| Crystal | Space group | System | Functional | Remark | Volume per atom [Å³ per atom] | experiment |
|---|---|---|---|---|---|---|
| PbCdTe2 | R-3m | - | DFT-PBEsol | - | 30.1 | - |
| tetragonal NaMnAs | P4/nmm | biaxial ε$_{∥}$ = +1.2%, (110) plane | DFT (LDA) | - | 18.5 | unstrained NaMnAs (P4/nmm): volume = 20.87 Å³/atom (diffraction) |
| GeWO5 | I4mm | - | DFT-r2SCAN | - | 16.0 | - |
| monoclinic SbNiSe$_{3}$ | C2/m | at 4.5 gigapascals | rVV10 | - | 21.8 | - |
| AgAuCl2 | R-3m | - | PET-OMat-S (machine-learned potential) | doubtful: it relaxed to a cell whose proportions differ from the given one's by over 8% | 22.0 | - |
| rhombohedral PbSc$_{2}$TiO$_{6}$ | R32 | at 6 gigapascals | rVV10 | - | 12.5 | - |
| PtSi2C2Sn | Imm2 | +1% uniaxial strain along [100] | PET-OMat-S (machine-learned potential) | - | 14.5 | - |
| cubic ZrO$_{2}$ | - | at 6 gigapascals | DFT-PBE | - | 10.9 | ZrO2 (Fm-3m) at ambient pressure: volume = 11.34 Å³/atom (diffraction) |
| tetragonal HfZrO$_{4}$ | P-4m2 | biaxial ε$_{∥}$ = +1.5%, (001) plane | DFT-r2SCAN | - | 11.4 | - |
| tetragonal Ni$_{2}$Al$_{5}$ | I4/mmm | - | DFT-PBEsol | - | 13.7 | - |
| tetragonal FePt$_{2}$Ni | P4/mmm | - | EAM (force field) | not the ground state | 12.7 | - |
| orthorhombic In$_{2}$GaAs$_{3}$ | Imm2 | biaxial ε$_{∥}$ = +2%, (001) plane | DFT-PBE | - | 28.0 | - |
| SrPbZrOsO6 | I-4 | - | MACE-MPA-0 (machine-learned potential) | - | 13.7 | - |
| Nb$_{4}$C$_{3}$Si MAX phase | - | under uniaxial strain of -2% in the [0001] direction | DFT-PBEsol | - | 12.2 | - |
| monoclinic CdSn$_{2}$Se$_{2}$Te | C2/c | C2 chemical order, 56% hetero-pairs | DFT-PBEsol | - | 26.7 | - |
| trigonal Sc$_{3}$In$_{2}$AlN$_{6}$ | P3m1 | biaxial ε$_{∥}$ = +0.75%, (0001) plane | CHGNet 0.3.0+D3(BJ) (machine-learned potential) | - | 11.2 | - |
| monoclinic AgIn$_{4}$AuSn$_{4}$ | C2 | biaxial ε$_{∥}$ = +2.4%, (010) plane | PET-OMat-S (machine-learned potential) | - | 26.4 | - |
| orthorhombic W$_{2}$S$_{3}$Se | Pmc2$_{1}$ | - | GFN1-xTB (tight binding) | - | 17.4 | - |
| trigonal Se | P3$_{1}$21 | - | PBE+D3(BJ) | - | 24.5 | volume = 27.26 Å³/atom (diffraction) |
| orthorhombic Ga$_{4}$PAs$_{2}$Sb | Pmm2 | - | DFT-PBEsol | - | 23.3 | - |
| tetragonal Ni$_{5}$Au$_{3}$ | I4/mmm | - | EAM (force field) | - | 13.3 | - |
| orthorhombic NaMgHBr$_{2}$ | Pmmm | - | MACE-MPA-0 (machine-learned potential) | - | 21.5 | - |
| hcp Co | P63/mmc | - | EAM (force field) | - | 11.1 | volume = 11.07 Å³/atom (diffraction) |
| Ta2O5 | I4/mmm | at 6 GPa | SevenNet-l3i5 (machine-learned potential) | - | 18.5 | Ta2O5 (Pmmm) at ambient pressure: volume = 12.73 Å³/atom (diffraction) |